DFT results

InTe-II
functional: vdW-DF-C09
atomic volume: 30 Å^3/atom
observed: volume = 29.22 Å³/atom (diffraction)